First-principles data

- Cr1 Nd1 O4 [I41/amd]: r2SCAN volume 14.3 Å³ per atom; vs expt.: volume = 14.26 Å³/atom (diffraction)
- monazite-type LaAsO4 [P21/c]: HSE06 volume 13.9 Å³ per atom
- ordered Ga0.5Al0.5Te [P-6m2]: HSE06 volume 33.6 Å³ per atom
- wurtzite-derived ZnSiN2: HSE06+D3 volume 10.1 Å³ per atom
- Cu3 Ga2 Pd3 [P-4m2]: r2SCAN volume 13.4 Å³ per atom
- Cu1 O2 Pb1 [Imma]: r2SCAN volume 14.2 Å³ per atom
- Ba7 Lu1 O32 W8 [I-4]: B3LYP volume 16.7 Å³ per atom
- YCoSn [Pnma]: r2SCAN volume 21.1 Å³ per atom
- B1 Mo1 Ti1 [Cmcm]: r2SCAN volume 12.2 Å³ per atom
- Br1 Tb1 [R-3m]: r2SCAN+rVV10 volume 30.2 Å³ per atom
- Pd1 Ru1 Zr4 [I422]: r2SCAN volume 20.2 Å³ per atom
- Hf1 Mo1 N2 [R-3m]: r2SCAN volume 10.9 Å³ per atom
- AlMoO4 [Cmmm]: r2SCAN+U volume 10.0 Å³ per atom
- ordered AcTe0.5Se0.5 [R-3m]: r2SCAN+rVV10 volume 34.1 Å³ per atom
- HgSb4Te7 [P-3m1]: r2SCAN+D4 volume 32.1 Å³ per atom
- Au7 B1 Ba4 F32 [P1]: r2SCAN volume 16.4 Å³ per atom
- SrPt3Al2 [P6/mmm]: r2SCAN volume 18.2 Å³ per atom; vs expt.: volume = 18.02 Å³/atom (293 K, diffraction)
- Cu1 Sc1 Sn1 [P63mc]: r2SCAN volume 19.1 Å³ per atom
- Sc6F [P-31m]: r2SCAN volume 21.5 Å³ per atom
- C1 S2 Sc3 [Immm]: r2SCAN volume 16.1 Å³ per atom
- La2 Sr1 Te4 [I-42d]: r2SCAN+rVV10 volume 33.2 Å³ per atom
- Ge2 Te3 [R-3m]: r2SCAN+rVV10 volume 27.6 Å³ per atom
- Sc30Ti6N36Cl [P1], no spin: r2SCAN volume 11.2 Å³ per atom
- Pr2CuS [Cmcm]: r2SCAN volume 24.9 Å³ per atom